Simulation summary

| Formula | Symmetry | Case | Functional | Volume [A^3/atom] | measured |
|---|---|---|---|---|---|
| FeScO2 | R-3m, no. 166 | - | r²SCAN+U | 13.0 | - |
| LiCu2TaSe4 | I-42m, no. 121 | - | r²SCAN+rVV10 | 22.2 | - |
| KHg2 | Fmmm | - | r2SCAN | 31.8 | KHg2 (Imma): volume = 30.55 Å³/atom (diffraction) |
| Eu3V2O7 | I4/mmm, no. 139 | - | r2SCAN | 12.2 | - |
| Mn2F7 | P-1, no. 2 | - | r²SCAN+U | 12.8 | - |
| CsMgNpSe2S | Cmcm, no. 63 | - | r2SCAN | 31.8 | - |
| U3O6F | Immm | - | r2SCAN | 12.2 | - |
| Li2C8(CO3) | P-6, no. 174 | - | r²SCAN+rVV10 | 9.6 | - |
| YNiSi2 | Cmcm | - | r2SCAN | 16.1 | - |
| Pb2NiWO6 | R3, no. 146 | - | r²SCAN+U | 12.6 | - |
| vacancy-ordered double perovskite Cs2TiCl6 | - | - | r2SCAN | 30.7 | volume = 29.64 Å³/atom (diffraction) |
| HgPtO2 | I4_1/a, no. 88 | nonmagnetic calculation | r²SCAN+D4 | 14.2 | - |